Simulation summary

| formula | space group | case | experiment | theory | remark | result |
|---|---|---|---|---|---|---|
| SnGeSi | Imm2 | (100) biaxial strain, ε = +0.8% | - | r2SCAN meta-GGA | - | unit cell dimension a 4.110 angstrom; lattice parameter b 12.61 angstrom; c lattice constant 5.942 angstrom; density ρ 4.732 g/cm3; average distance from each atom to its closest neighbor 2.493 angstrom; minimum first-shell coordination distance d_min of Sn 2.609 angstrom |
| RuIr | P-6m2 | - | - | DFT (PBEsol) | - | unit cell dimension a 2.708 angstrom; c lattice constant 4.307 angstrom; density ρ 17.81 g/cm3; average distance from each atom to its closest neighbor 2.661 angstrom; minimum first-shell coordination distance d_min of Ru 2.661 angstrom; longest Ru–neighbour distance in the first coordination sphere 2.708 angstrom |
| Ge4SSeTe2 | Pm | -1.5% biaxial strain in the (010) plane | - | DFT (PBEsol) | - | unit cell dimension a 4.089 angstrom; lattice parameter b 4.033 angstrom; c lattice constant 11.29 angstrom; density ρ 5.867 g/cm3; average distance from each atom to its closest neighbor 2.654 angstrom; minimum first-shell coordination distance d_min of Se 2.628 angstrom |
| YScAlN3 | I4mm | - | - | DFT (PBE) | - | unit cell dimension a 3.267 angstrom; c lattice constant 13.50 angstrom; density ρ 4.676 g/cm3; average distance from each atom to its closest neighbor 2.069 angstrom; minimum first-shell coordination distance d_min of Y 2.284 angstrom; longest Y–neighbour distance in the first coordination sphere 2.447 angstrom |
| SmPd2Ga2 | I4/mmm | (110) biaxial strain, ε = +2% | unstrained SmPd2Ga2 (I4/mmm): a = 4.217, c = 10.414 Å (298 K, diffraction) | DFT-LDA | - | unit cell dimension a 4.068 angstrom; c lattice constant 11.04 angstrom; density ρ 9.147 g/cm3; average distance from each atom to its closest neighbor 2.618 angstrom; minimum first-shell coordination distance d_min of Pd 2.494 angstrom; longest Pd–neighbour distance in the first coordination sphere 2.494 angstrom |
| Sn2PtS4Se2 | P3m1 | 3 GPa | - | PBE+D3(BJ) | - | unit cell dimension a 3.680 angstrom; c lattice constant 15.48 angstrom; density ρ 6.574 g/cm3; average distance from each atom to its closest neighbor 2.543 angstrom; minimum first-shell coordination distance d_min of Sn 2.567 angstrom; longest Sn–neighbour distance in the first coordination sphere 2.667 angstrom |
| yttrium niobate | P-4m2 | - | YNbO4 (β-fergusonite, C2/c): density = 5.57 g/cm³ (calculated from cell) | DFT-LDA | - | unit cell dimension a 3.531 angstrom; c lattice constant 5.279 angstrom; density ρ 6.200 g/cm3 |
| rhombohedral BTO | - | (0001) biaxial strain, ε = +1.5% | unstrained BaTiO3 (R3m): a = 5.657, c = 6.957 Å (diffraction); unstrained BaTiO3 (perovskite, P4mm): density = 6 g/cm³ (approximate) | DFT (PBEsol) | - | unit cell dimension a 5.743 angstrom; c lattice constant 6.925 angstrom; density ρ 5.874 g/cm3; average distance from each atom to its closest neighbor 2.057 angstrom; minimum first-shell coordination distance d_min of O 1.878 angstrom; longest O–neighbour distance in the first coordination sphere 1.878 angstrom |
| Hf5ZrN6 | P2/m | +0.5% uniaxial strain along [010] | - | r2SCAN meta-GGA | - | unit cell dimension a 5.545 angstrom; lattice parameter b 3.210 angstrom; c lattice constant 7.827 angstrom; density ρ 12.73 g/cm3; average distance from each atom to its closest neighbor 2.243 angstrom; minimum first-shell coordination distance d_min of N 2.221 angstrom |
| ordered Hf0.25Ti0.75Si | Pmmm | - | - | DFT (PBEsol) | - | unit cell dimension a 3.666 angstrom; lattice parameter b 4.266 angstrom; c lattice constant 7.606 angstrom; density ρ 6.065 g/cm3; average distance from each atom to its closest neighbor 2.622 angstrom |
| hafnia | P6_422 | 1 GPa | HfO2 (tetragonal, P42/nmc) at ambient pressure: density = 10 g/cm³ (high-temperature form) | DFT (PBE) | doubtful: the cell's symmetry or starting geometry may have kept it from a lower structure | unit cell dimension a 6.138 angstrom; c lattice constant 6.763 angstrom; density ρ 4.751 g/cm3; average distance from each atom to its closest neighbor 1.944 angstrom; minimum first-shell coordination distance d_min of Hf 1.944 angstrom; longest Hf–neighbour distance in the first coordination sphere 1.944 angstrom |
| TaWN2 | Imm2 | - | - | DFT (PBE) | - | unit cell dimension a 2.924 angstrom; lattice parameter b 5.777 angstrom; c lattice constant 5.041 angstrom; density ρ 15.32 g/cm3; average distance from each atom to its closest neighbor 2.207 angstrom |
| LaIr3Ge2 | P6/mmm | -1.5% strain applied along the [1-100] axis | - | DFT (PBEsol) | - | unit cell dimension a 5.573 angstrom; c lattice constant 3.819 angstrom; density ρ 13.79 g/cm3; average distance from each atom to its closest neighbor 2.615 angstrom; minimum first-shell coordination distance d_min of Ir 2.491 angstrom; longest Ir–neighbour distance in the first coordination sphere 2.824 angstrom |
| TaNb2P3 | Fdd2 | - | - | r2SCAN meta-GGA | - | unit cell dimension a 4.713 angstrom; lattice parameter b 14.14 angstrom; c lattice constant 11.43 angstrom; density ρ 8.019 g/cm3; average distance from each atom to its closest neighbor 2.533 angstrom; minimum first-shell coordination distance d_min of P 2.533 angstrom |
| ScInAlN3 | C2/m | (100) biaxial strain, ε = -2.4% | - | DFT-LDA | - | unit cell dimension a 13.66 angstrom; lattice parameter b 3.067 angstrom; c lattice constant 6.058 angstrom; density ρ 6.131 g/cm3; average distance from each atom to its closest neighbor 2.115 angstrom; minimum first-shell coordination distance d_min of N 2.048 angstrom |
| NiCuIn | P3m1 | - | - | DFT (PBEsol) | - | unit cell dimension a 4.269 angstrom; c lattice constant 10.60 angstrom; density ρ 9.416 g/cm3; average distance from each atom to its closest neighbor 2.555 angstrom |
| ordered Ga1.5Al0.5O3 | Cm | (100) biaxial strain, ε = -0.5% | - | DFT (PBE) | - | unit cell dimension a 12.37 angstrom; lattice parameter b 3.025 angstrom; c lattice constant 5.809 angstrom; density ρ 5.226 g/cm3; average distance from each atom to its closest neighbor 1.877 angstrom; minimum first-shell coordination distance d_min of O 1.852 angstrom |
| EuCo2Si2 | I4/mmm | (001) biaxial strain, ε = -3% | unstrained EuCo2Si2 (I4/mmm): a = 3.922, c = 9.836 Å (300 K, synchrotron powder diffraction) | DFT (PBE) | - | unit cell dimension a 3.797 angstrom; c lattice constant 10.36 angstrom; density ρ 7.248 g/cm3; average distance from each atom to its closest neighbor 2.404 angstrom; minimum first-shell coordination distance d_min of Si 2.249 angstrom; longest Si–neighbour distance in the first coordination sphere 2.249 angstrom |
| InGa4As2Sb3 | R3m | +1% biaxial strain in the (0001) plane | - | DFT (PBEsol) | - | unit cell dimension a 4.302 angstrom; c lattice constant 51.91 angstrom; density ρ 5.442 g/cm3; average distance from each atom to its closest neighbor 2.560 angstrom; minimum first-shell coordination distance d_min of In 2.638 angstrom; longest In–neighbour distance in the first coordination sphere 2.823 angstrom |
| LiAgGa2Si2 | P-3m1 | - | - | DFT (PBE) | doubtful | unit cell dimension a 4.134 angstrom; c lattice constant 7.247 angstrom; minimum first-shell coordination distance d_min of Ga 2.443 angstrom; longest Ga–neighbour distance in the first coordination sphere 2.796 angstrom |
| ordered SnSSe0.5Te0.5 | P3m1 | - | - | PBE+D3(BJ) | - | unit cell dimension a 3.794 angstrom; c lattice constant 12.14 angstrom; density ρ 5.577 g/cm3; average distance from each atom to its closest neighbor 2.690 angstrom |
| Ta2O5 | Pmm2 | -2% biaxial strain in the (001) plane | unstrained Ta2O5 (phase not stated): density = 8.24 g/cm³ | DFT (PBE) | - | unit cell dimension a 3.789 angstrom; lattice parameter b 7.268 angstrom; c lattice constant 6.319 angstrom; density ρ 8.434 g/cm3; average distance from each atom to its closest neighbor 1.929 angstrom; minimum first-shell coordination distance d_min of Ta 1.910 angstrom |
| AgZn2InSe4 | Pm | (001) biaxial strain, ε = -2.4% | - | DFT-LDA | - | unit cell dimension a 6.601 angstrom; lattice parameter b 3.950 angstrom; c lattice constant 7.222 angstrom; density ρ 5.903 g/cm3; average distance from each atom to its closest neighbor 2.430 angstrom; minimum first-shell coordination distance d_min of In 2.489 angstrom |
| ordered Ga0.5Al0.5P | P3m1 | - | - | DFT (PBE) | - | unit cell dimension a 3.884 angstrom; c lattice constant 12.77 angstrom; density ρ 3.158 g/cm3; average distance from each atom to its closest neighbor 2.381 angstrom; minimum first-shell coordination distance d_min of Al 2.379 angstrom; longest Al–neighbour distance in the first coordination sphere 2.391 angstrom |
| HfZrSi2O8 | C222 | +1% uniaxial strain along [100] | - | DFT (PBE) | - | unit cell dimension a 5.360 angstrom; lattice parameter b 9.875 angstrom; c lattice constant 5.287 angstrom; density ρ 5.386 g/cm3; average distance from each atom to its closest neighbor 1.846 angstrom; minimum first-shell coordination distance d_min of Zr 2.019 angstrom |
| ordered TiGe0.25Si1.75 | C2 | +2.4% strain applied along the [001] axis | - | DFT (PBE) | - | unit cell dimension a 4.811 angstrom; lattice parameter b 8.289 angstrom; c lattice constant 8.812 angstrom; density ρ 4.354 g/cm3; average distance from each atom to its closest neighbor 2.582 angstrom; minimum first-shell coordination distance d_min of Ge 2.628 angstrom |
| NiZn3Fe8O16 | Pmm2 | - | - | PBE+U | - | unit cell dimension a 6.021 angstrom; lattice parameter b 6.049 angstrom; c lattice constant 8.536 angstrom |
| CuInSe2 | P-4m2 | - | CuInSe2 (chalcopyrite, I-42d): density = 5.77 g/cm³ | DFT (PBEsol) | - | unit cell dimension a 4.103 angstrom; c lattice constant 5.737 angstrom; density ρ 5.782 g/cm3; average distance from each atom to its closest neighbor 2.453 angstrom |
| BiAlO3 | R3m | (0001) biaxial strain, ε = +2.4% | unstrained BiAlO3 (perovskite, R3c): density = 8.201 g/cm³ (from unit-cell volume) | r2SCAN meta-GGA | - | unit cell dimension a 5.498 angstrom; c lattice constant 6.682 angstrom; density ρ 8.086 g/cm3; average distance from each atom to its closest neighbor 1.955 angstrom; (0001) out-of-plane strain -0.517 % |
| ZrSn3Se8 | P-3m1 | -1.5% biaxial strain in the (0001) plane | - | rVV10 | - | unit cell dimension a 3.842 angstrom; c lattice constant 24.78 angstrom; density ρ 5.656 g/cm3; average distance from each atom to its closest neighbor 2.750 angstrom; minimum first-shell coordination distance d_min of Se 2.729 angstrom; longest Se–neighbour distance in the first coordination sphere 2.758 angstrom |
| Ag4PdNiSn2 | P-4m2 | - | - | DFT (PBEsol) | - | unit cell dimension a 4.269 angstrom; c lattice constant 7.359 angstrom; density ρ 10.32 g/cm3; average distance from each atom to its closest neighbor 2.748 angstrom; minimum first-shell coordination distance d_min of Ag 2.772 angstrom; longest Ag–neighbour distance in the first coordination sphere 3.022 angstrom |
| Si2CGe | P3m1 | (0001) biaxial strain, ε = -0.5% | - | DFT (PBEsol) | - | unit cell dimension a 3.361 angstrom; c lattice constant 18.11 angstrom; density ρ 3.960 g/cm3; average distance from each atom to its closest neighbor 2.051 angstrom; minimum first-shell coordination distance d_min of C 1.894 angstrom; longest C–neighbour distance in the first coordination sphere 2.015 angstrom |